Calculated properties

## ZnSn3O4 (#99)
LDA results
average volume per atom: 16.3 Å3/atom

## InGaAsSb (R3m), -1% biaxial strain in the (0001) plane
GGA-PBE results
average volume per atom: 30.0 Å3/atom

## L10 iron platinum
SCAN results
average volume per atom: 13.5 Å3/atom
lab value: volume 13.70 Å³/atom (diffraction)

## orthorhombic ruthenium diboride, uniaxial [100] strain of -2.4%
PET-MAD-S 1.6 (machine-learned potential) results
average volume per atom: 8.8 Å3/atom
lab value: unstrained RuB2 (Pmmn): volume 8.97 Å³/atom (diffraction)